Formula & Symmetry & System & expt. & Theory & Result \\
\hline
MoGa2 & P6222 & -0.75% biaxial strain in the (0001) plane & - & r²SCAN & lattice parameter along the a axis 5.264 angstrom; c-axis lattice parameter 13.24 angstrom; D$_{calc}$ 7.381 g/cc; mean nearest-neighbor separation 2.644 angstrom; min. Ga–1NN distance 2.644 angstrom; first-shell Ga bond distance (max.) 3.104 angstrom \\
Li$_2$MnSiSe$_4$ & I$\bar{4}$2m & - & - & HSE & lattice parameter along the a axis 5.661 angstrom; c-axis lattice parameter 11.62 angstrom; D$_{calc}$ 3.680 g/cc; mean nearest-neighbor separation 2.379 angstrom; min. Mn–1NN distance 2.589 angstrom; first-shell Mn bond distance (max.) 2.589 angstrom \\
TiCo4Ge3 & I4/mmm & at 9 GPa & - & GGA-PBEsol & lattice parameter along the a axis 4.029 angstrom; c-axis lattice parameter 11.23 angstrom; D$_{calc}$ 9.136 g/cc; mean nearest-neighbor separation 2.428 angstrom; mean Ge-site bond distance (CN = 14) 2.618 angstrom \\
3R-TaSe2 & R3m & at 6 GPa & TaSe2 (3-layer polytype, R3m) at ambient pressure: a = 3.431, c = 19.121 Å (3 K, neutron powder diffraction); TaSe2 (3R, R3m) at ambient pressure: density 8.6 g/cm³ & r²SCAN+D3(BJ) & lattice parameter along the a axis 3.382 angstrom; c-axis lattice parameter 18.15 angstrom; D$_{calc}$ 9.394 g/cc; mean nearest-neighbor separation 2.563 angstrom; min. Ta–1NN distance 2.561 angstrom; first-shell Ta bond distance (max.) 2.567 angstrom \\